Computed values

Formula & Symmetry & Method & Result & measured \\
\hline
aluminum oxyhydroxide & Pmn21 & GGA-PBE & lattice parameter a 2.863 Å; b-axis lattice constant 4.267 Å; c 4.772 Å & a = 2.83 Å (single crystal, 295 K, single-crystal X-ray diffraction, on the paper's own axes) \\
LuAg2 & I4/mmm & r2SCAN meta-GGA & lattice parameter a 3.634 Å; c 9.112 Å & a = 3.628, c = 9.113 Å (MoSi2 type) \\
Os2Si3 & Pbcn & GGA-PBEsol & lattice parameter a 11.136 Å; b-axis lattice constant 8.967 Å; c 5.576 Å & a = 11.094, b = 8.927, c = 5.551 Å (diffraction, on the paper's own axes) \\
hcp ruthenium & P63/mmc & rVV10 & lattice parameter a 2.746 Å; c 4.333 Å & a = 2.704, c = 4.278 Å (powder, X-ray diffraction) \\
MnP-type PtGe & Pnma & r2SCAN meta-GGA & lattice parameter a 5.775 Å; b-axis lattice constant 3.723 Å; c 6.142 Å & a = 5.719, b = 3.697, c = 6.084 Å (diffraction, on the paper's own axes) \\
NH6AsO4 & I-42d & LAK & lattice parameter a 7.623 Å; c 7.614 Å & a = 7.698, c = 7.719 Å \\
FeSi-type OsSi & P213 & OFR2 & lattice parameter a 4.754 Å & a = 4.729 Å \\
Fe3Al2Si3O12 garnet & - & revPBE & lattice parameter a 11.724 Å & a = 11.526 Å (almandine) \\
alamosite (lead metasilicate) & - & r2SCAN meta-GGA & lattice parameter a 11.251 Å; b-axis lattice constant 7.059 Å; c 13.023 Å; angle β between lattice vectors a and c 119.75 deg & a = 11.195, b = 7.037 Å (single crystal, single-crystal X-ray diffraction, on the paper's own axes) \\
bismutocolumbite (bismuth niobate) & - & HSE06 hybrid DFT & lattice parameter a 5.707 Å; b-axis lattice constant 11.725 Å; c 5.015 Å & a = 5.683, b = 11.717, c = 4.985 Å (diffraction, on the paper's own axes) \\
C15 NdPt2 & - & r2SCAN+D4 & lattice parameter a 7.735 Å & a = 7.694 Å (diffraction) \\
cubic Laves phase SmRh2 & - & vdW-DF2 & lattice parameter a 7.821 Å & a = 7.54 Å (MgCu2 type, Sm-rich) \\
Cu2NiSn & Fm-3m & PBE+D3 & lattice parameter a 5.986 Å & a = 5.958 Å (Cu2MnAl type) \\
demicheleite-(Br) (BiSBr) & Pnma & HSE06+D3 & lattice parameter a 8.033 Å; b-axis lattice constant 4.015 Å; c 9.615 Å & a = 8.02, b = 4.01, c = 9.7 Å (diffraction, on the paper's own axes) \\
sodium sulfate-V & - & RPBE & lattice parameter a 6.059 Å; b-axis lattice constant 10.226 Å; c 12.743 Å & a = 5.868, b = 9.829, c = 12.302 Å (diffraction, on the paper's own axes) \\
rock-salt gadolinium nitride & - & GGA-PBEsol & lattice parameter a 4.923 Å & a = 4.999 Å \\
α-GeTe & R3m & LAK & lattice parameter a 4.195 Å; c 12.924 Å & a = 4.156, c = 10.663 Å (rhombohedral) \\
LuFe2O4 & R-3m & rVV10 & lattice parameter a 3.439 Å; c 25.427 Å & a = 3.433, c = 25.227 Å (rhombohedral layered LuFe2O4, ceramic, hexagonal setting, X-ray diffraction) \\
cubic dysprosium oxide & - & r2SCAN+rVV10 & lattice parameter a 10.567 Å & a = 10.665 Å (X-ray powder diffraction) \\
potassium hydroxide & P21/c & vdW-DF2 & lattice parameter a 6.087 Å; b-axis lattice constant 4.004 Å; c 8.066 Å; angle β between lattice vectors a and c 114.75 deg & a = 5.947 Å (77 K, neutron powder diffraction, on the paper's own axes) \\
Na2In2SiS6 & Cc & vdW-DF3-opt2 & lattice parameter a 12.045 Å; b-axis lattice constant 7.753 Å; c 12.242 Å; angle β between lattice vectors a and c 108.69 deg & - \\
orthorhombic palladium monogermanide & - & rVV10 & lattice parameter a 5.925 Å; b-axis lattice constant 3.612 Å; c 6.415 Å & a = 5.782, b = 3.481, c = 6.259 Å (diffraction, on the paper's own axes) \\
Ba2YInSe5 & Cmc21 & PBE0 & lattice parameter a 4.277 Å; b-axis lattice constant 19.009 Å; c 13.430 Å & a = 4.252, b = 18.74, c = 13.271 Å (153 K, diffraction, on the paper's own axes) \\
tin(IV) fluoride & I4/mmm & BLYP & lattice parameter a 4.194 Å; c 9.581 Å & a = 4.05, c = 7.93 Å (diffraction) \\